First-principles data

crystal & symmetry & case & method & remark & result & lab value \\
\hline
rocksalt calcium oxide & - & +1.5% strain applied along the [001] axis & DFT-PBE & - & strain energy 1.627 meV atom⁻¹; σ$_{uniaxial}$ (tensile > 0) 2.359 GPa & - \\
RuNiSi2 & P4/mmm & - & DFT (r2SCAN) & - & cell volume per atom 11.7 Å3/atom & - \\
α-germanium telluride & - & under biaxial strain of -0.75% in the (0001) plane & DFT (r2SCAN) & - & cell volume per atom 27.7 Å3/atom & unstrained GeTe (Fm-3m): volume = 27.16 Å³/atom (diffraction) \\
InAl & Fd-3m & - & DFT-PBEsol & - & lowest optical-branch frequency at the BZ center (negative for an imaginary mode) 99.90 cm⁻¹ & - \\
BaCu2S2 & I4/mmm & +3% biaxial strain in the (001) plane & DFT-PBEsol & - & lowest optical-branch frequency at the BZ center (negative for an imaginary mode) 69.39 cm⁻¹ & - \\
ZrNbSi$_{2}$ & No. 166 & - & SevenNet-0 (machine-learned potential) & doubtful: it relaxed to a cell whose proportions differ from the given one's by over 8% & cell volume per atom 18.0 Å3/atom & - \\
ordered NaBr$_{0.5}$Cl$_{0.5}$ & No. 123 & - & DFT-PBE & - & B$_{0}$ 21 GPa & - \\
rocksalt barium sulfide & - & under biaxial strain of -0.8% in the (110) plane & DFT-PBEsol & - & B$_{0}$ 49 GPa & unstrained BaS (Fm-3m): bulk modulus = 55.1 GPa (diamond-anvil powder XRD) \\